DFT results

vdW-DF2 predicts that CdCoO<sub>2</sub> in P4/mmm, tetragonal has an elastic constant C12 of 103.2 GPa, an elastic constant C13 of 94.95 GPa, an elastic constant C33 of 128.2 GPa, an elastic constant C44 of 44.42 GPa, a largest spin moment on one atom of 2.547 μB and a Poisson's ratio (Hill average) of 0.369.
PBEsol predicts that MgLa<sub>2</sub>SiSe<sub>6</sub> in R-3, rhombohedral (remark: doubtful: two programs disagree under PBEsol) has an elastic constant C12 of 55.11 GPa.
PBEsol predicts that WFe<sub>2</sub>Ni in P4/mmm, tetragonal has an elastic constant C12 of 226.6 GPa, an elastic constant C13 of 195.7 GPa, an elastic constant C33 of 236.6 GPa, an elastic constant C44 of 202.6 GPa, a largest spin moment on one atom of 0.987 μB and a Poisson's ratio (Hill average) of 0.278.
In experiments on TiCo (Pm-3m), the C12 is 129 GPa (rectangular parallelepiped resonance) and the C44 is 68 GPa (rectangular parallelepiped resonance). PBEsol predicts that B2 TiCo in Pm-3m, cubic has an elastic constant C12 of 150.8 GPa, an elastic constant C44 of 64.73 GPa, a largest spin moment on one atom of 0.750 μB, a Poisson's ratio (Hill average) of 0.364, a longitudinal speed of sound in a polycrystal of 5.936 km/s and a transverse speed of sound in a polycrystal of 2.741 km/s.
r2SCAN gives V<sub>2</sub>Fe in I4/mmm, tetragonal (fixed V<sub>2</sub>Ru cell) (remark: doubtful) an elastic constant C12 of 58.18 GPa, an elastic constant C13 of 71.85 GPa, an elastic constant C33 of 245.6 GPa, an elastic constant C44 of 93.13 GPa, a largest spin moment on one atom of 2.276 μB and a Poisson's ratio (Hill average) of 0.220.
In the lab, FePt3 (Pm-3m) shows an ordered moment of 3.3 μB (for Fe, neutron diffraction). PBEsol gives FePt<sub>3</sub> in R-3m, rhombohedral an elastic constant C12 of 188.6 GPa, an elastic constant C13 of 167.8 GPa, an elastic constant C33 of 399.8 GPa, an elastic constant C44 of 59.14 GPa, a largest spin moment on one atom of 2.945 μB and a Poisson's ratio (Hill average) of 0.344.
PBEsol predicts that VCuCd<sub>2</sub> in P4/mmm, tetragonal (remark: not the ground state) has an elastic constant C12 of 77.44 GPa, an elastic constant C13 of 85.09 GPa, an elastic constant C33 of 114.5 GPa, an elastic constant C44 of 70.04 GPa, a largest spin moment on one atom of 1.752 μB and a Poisson's ratio (Hill average) of 0.315.
r2SCAN gives IrCo in Pm-3m, cubic (remark: not the ground state) an elastic constant C12 of 229.1 GPa, an elastic constant C44 of 171.8 GPa, a largest spin moment on one atom of 2.314 μB, a Poisson's ratio (Hill average) of 0.332, a longitudinal speed of sound in a polycrystal of 4.930 km/s and a transverse speed of sound in a polycrystal of 2.473 km/s.
PBEsol gives MnFe<sub>2</sub>In in P4/mmm, tetragonal an elastic constant C12 of 152.9 GPa, an elastic constant C13 of 92.83 GPa, an elastic constant C33 of 169.7 GPa, an elastic constant C44 of 90.93 GPa, a largest spin moment on one atom of 2.935 μB and a magnetocrystalline anisotropy (positive for an easy axis) of -0.187 meV/atom.
As measured, MnPt3 (Pm-3m) has an ordered moment of 3.6 μB (Cu3Au type, for Mn, 77 K, atomically ordered). PBEsol gives L12 MnPt<sub>3</sub> an elastic constant C12 of 201.0 GPa, an elastic constant C44 of 130.5 GPa, a largest spin moment on one atom of 3.683 μB, a Poisson's ratio (Hill average) of 0.317, a longitudinal speed of sound in a polycrystal of 4.617 km/s and a transverse speed of sound in a polycrystal of 2.389 km/s.
PBEsol gives CeCo2Al3 in P6/mmm an elastic constant C12 of 87.40 GPa, an elastic constant C13 of 96.15 GPa, an elastic constant C33 of 222.0 GPa, an elastic constant C44 of 82.40 GPa, a Poisson's ratio (Hill average) of 0.293 and a longitudinal speed of sound in a polycrystal of 5.868 km/s.
As measured, CoPt3 (Pm-3m) has an ordered moment of 1.64 μB (for Co, polarized neutron diffraction). r2SCAN predicts that CoPt<sub>3</sub> in I4/mmm, tetragonal has an elastic constant C12 of 207.4 GPa, an elastic constant C13 of 194.8 GPa, an elastic constant C33 of 340.7 GPa, an elastic constant C44 of 114.8 GPa, a largest spin moment on one atom of 2.208 μB and an orbital moment of the most magnetic element of 0.046 μB.
Measurements on MnAu2 (I4/mmm) find an ordered moment of 3.04 μB (tetragonal, for Mn, 290 K). PBEsol gives MnAu<sub>2</sub> in I4/mmm, tetragonal an elastic constant C12 of 154.1 GPa, an elastic constant C13 of 135.2 GPa, an elastic constant C33 of 221.4 GPa, an elastic constant C44 of 71.91 GPa, a largest spin moment on one atom of 3.858 μB and a Poisson's ratio (Hill average) of 0.385.
r2SCAN predicts that MgMnRh<sub>2</sub> in Fm-3m, cubic (remark: not the ground state) has an elastic constant C12 of 120.2 GPa, an elastic constant C44 of 95.36 GPa, a largest spin moment on one atom of 3.864 μB, a Poisson's ratio (Hill average) of 0.299, a longitudinal speed of sound in a polycrystal of 5.383 km/s and a transverse speed of sound in a polycrystal of 2.881 km/s.
In experiments on Mn3Sn (phase not stated), the ordered moment is 3 μB (for Mn, approximate, non-collinear 120 degree order). r2SCAN predicts that Mn<sub>3</sub>Sn in Pm-3m, cubic (remark: not the ground state) has an elastic constant C12 of 42.94 GPa, an elastic constant C44 of 58.48 GPa, a largest spin moment on one atom of 3.744 μB, a Poisson's ratio (Hill average) of 0.216, a longitudinal speed of sound in a polycrystal of 4.068 km/s and a transverse speed of sound in a polycrystal of 2.449 km/s.
r2SCAN predicts that FeAlGe in I4mm has an elastic constant C12 of 122.4 GPa, an elastic constant C13 of 106.6 GPa, an elastic constant C33 of 268.9 GPa, an elastic constant C44 of 127.3 GPa, a largest spin moment on one atom of 1.297 μB and a Poisson's ratio (Hill average) of 0.253.
Experimentally, CoPt (CuAuI type, P4/mmm) has an ordered moment of 1.6 μB (for Co, atomically ordered). r2SCAN gives CoPt in P4/nmm, tetragonal an elastic constant C12 of 110.1 GPa, an elastic constant C13 of 211.5 GPa, an elastic constant C33 of 311.1 GPa, an elastic constant C44 of 114.3 GPa, a largest spin moment on one atom of 2.120 μB and an orbital moment of the most magnetic element of 0.066 μB.
PBEsol gives TiFePd2 in I4/mmm an elastic constant C12 of 170.3 GPa, an elastic constant C13 of 141.9 GPa, an elastic constant C33 of 300.8 GPa, an elastic constant C44 of 112.4 GPa, a largest spin moment on one atom of 2.591 μB and a Poisson's ratio (Hill average) of 0.297.
In experiments on FePd3 (Cu3Au type, Pm-3m), the ordered moment is 2.7 μB (for Fe). PBEsol gives FePd<sub>3</sub> in I4/mmm, tetragonal an elastic constant C12 of 175.6 GPa, an elastic constant C13 of 170.8 GPa, an elastic constant C33 of 263.6 GPa, an elastic constant C44 of 106.5 GPa, a largest spin moment on one atom of 3.197 μB and a magnetocrystalline anisotropy (positive for an easy axis) of -0.081 meV/atom.
When MnTe (F-43m) is measured, the C12 is 31 GPa (film, Brillouin light scattering) and the C44 is 14.7 GPa (film, Brillouin light scattering). When MnTe (NiAs type, P63/mmc) is measured, the ordered moment is 5 μB (for Mn). When MnTe (hexagonal, P63/mmc) is measured, the longitudinal speed of sound is 3.32 km/s (306 K, in 40 kOe magnetic field) and the transverse speed of sound is 1.73 km/s (321 K, in 40 kOe magnetic field). LDA predicts that zinc-blende manganese telluride (remark: not the ground state) has an elastic constant C12 of 28.24 GPa, an elastic constant C44 of 10.32 GPa, a largest spin moment on one atom of 3.841 μB, a Poisson's ratio (Hill average) of 0.383, a longitudinal speed of sound in a polycrystal of 2.793 km/s and a transverse speed of sound in a polycrystal of 1.217 km/s.
PBEsol predicts that TaMn2Ga in Fm-3m has an elastic constant C12 of 178.4 GPa, an elastic constant C44 of 137.9 GPa, a largest spin moment on one atom of 1.135 μB, a Poisson's ratio (Hill average) of 0.298, a longitudinal speed of sound in a polycrystal of 5.619 km/s and a transverse speed of sound in a polycrystal of 3.014 km/s.
rev-vdW-DF2 gives Cu<sub>2</sub>MoSe<sub>4</sub> in I-42m, tetragonal an elastic constant C12 of 14.22 GPa, an elastic constant C13 of 12.36 GPa, an elastic constant C33 of 30.16 GPa, an elastic constant C44 of 11.99 GPa and a Poisson's ratio (Hill average) of 0.232.
Experimentally, Fe3Al (bcc, CsCl superlattice) has an ordered moment of 2.14 μB (for Fe, Fe II site). r2SCAN predicts that L12 Fe3Al in Pm-3m has an elastic constant C12 of 170.2 GPa, an elastic constant C44 of 137.9 GPa, a largest spin moment on one atom of 2.535 μB and a Poisson's ratio (Hill average) of 0.383.
PBEsol predicts that MnSe in P63/mmc (remark: not the ground state) has an elastic constant C12 of 36.20 GPa, an elastic constant C13 of 25.76 GPa, an elastic constant C33 of 82.38 GPa, an elastic constant C44 of 39.18 GPa, a largest spin moment on one atom of 3.544 μB and a Poisson's ratio (Hill average) of 0.229.
PBEsol gives VAg3 in I4/mmm (remark: not the ground state) an elastic constant C12 of 100.9 GPa, an elastic constant C13 of 100.5 GPa, an elastic constant C33 of 144.9 GPa, an elastic constant C44 of 66.26 GPa, a largest spin moment on one atom of 2.393 μB and a Poisson's ratio (Hill average) of 0.339.
LDA predicts that NpTe in Fm-3m has an elastic constant C12 of 1.58 GPa, an elastic constant C44 of 9.19 GPa, a largest spin moment on one atom of 3.812 μB and a Poisson's ratio (Hill average) of 0.312.
As measured, Ni3Al (Pm-3m) has a C12 of 148 GPa (quoted from Yoo), a C44 of 125.8 GPa (cubic, single crystal), an ordered moment of 0.075 μB (cubic Cu3Au type (L1_2), for Ni, magnetisation) and a Poisson's ratio of 0.308 (γ', polycrystalline average). r2SCAN predicts that γ′-trinickel aluminide in Pm-3m, cubic has an elastic constant C12 of 165.9 GPa, an elastic constant C44 of 153.8 GPa, a largest spin moment on one atom of 0.349 μB, a Poisson's ratio (Hill average) of 0.284, a longitudinal speed of sound in a polycrystal of 6.635 km/s and a transverse speed of sound in a polycrystal of 3.641 km/s.
r2SCAN predicts that quaternary Heusler MnRhCoSn in F-43m, cubic has an elastic constant C12 of 135.6 GPa, an elastic constant C44 of 106.2 GPa, a largest spin moment on one atom of 3.752 μB, a Poisson's ratio (Hill average) of 0.303, a longitudinal speed of sound in a polycrystal of 5.250 km/s and a transverse speed of sound in a polycrystal of 2.789 km/s.
PBEsol predicts that PuSn<sub>3</sub> in Pm-3m, cubic (remark: not the ground state) has an elastic constant C12 of 51.00 GPa, an elastic constant C44 of 46.69 GPa, a largest spin moment on one atom of 5.097 μB, a Poisson's ratio (Hill average) of 0.268, a longitudinal speed of sound in a polycrystal of 3.443 km/s and a transverse speed of sound in a polycrystal of 1.938 km/s.
PBEsol gives UGeS in I4/mmm, tetragonal an elastic constant C12 of 117.2 GPa, an elastic constant C13 of 48.22 GPa, an elastic constant C33 of 177.4 GPa, an elastic constant C44 of 76.96 GPa, a Poisson's ratio (Hill average) of 0.220 and a longitudinal speed of sound in a polycrystal of 4.582 km/s.
r2SCAN gives MgFeIr<sub>2</sub> in Fm-3m, cubic an elastic constant C12 of 157.2 GPa, an elastic constant C44 of 134.3 GPa, a largest spin moment on one atom of 3.366 μB, a Poisson's ratio (Hill average) of 0.281, a longitudinal speed of sound in a polycrystal of 5.042 km/s and a transverse speed of sound in a polycrystal of 2.784 km/s.
PBEsol predicts that CMn2 in P-3m1 has an elastic constant C12 of 125.9 GPa, an elastic constant C13 of 122.5 GPa, an elastic constant C33 of 315.1 GPa, an elastic constant C44 of 70.04 GPa, a largest spin moment on one atom of 1.742 μB and a Poisson's ratio (Hill average) of 0.300.